Calculated properties

Task: estimate the DFT (r2SCAN) result for Pt2Ag3 [R-3m, no. 166].
Answer: mean atomic volume 16.2 Å³/atom

Q: What does DFT (r2SCAN) give for K2Li2Zn3S5 [I-4, no. 82]?
A: The mean atomic volume is 21.9 Å³/atom.

Task: estimate the hybrid DFT (HSE06) result for Sb2O4(SO4) [P2/c, no. 13].
Answer: mean atomic volume 13.6 Å³/atom

Task: estimate the DFT (r2SCAN) result for GaAsO4 [P-421m].
Answer: mean atomic volume 9.5 Å³/atom
In the lab, GaAsO4 (P3121) shows a volume of 13.61 Å³/atom (173 K, diffraction).